Calculated properties

hexagonal Ca$_{2}$Cd$_{2}$AlAs (P$\bar{6}$), biaxial ε$_{∥}$ = -0.5%, (0001) plane by PBEsol => (0001) out-of-plane strain 0.451 %
rhombohedral ZnGeN$_{2}$ (R3m) by SevenNet-0 (machine-learned potential) => volume 11.9 Å^3/atom [experiment: ZnGeN2 (Pna21): volume = 11.40 Å³/atom (diffraction)]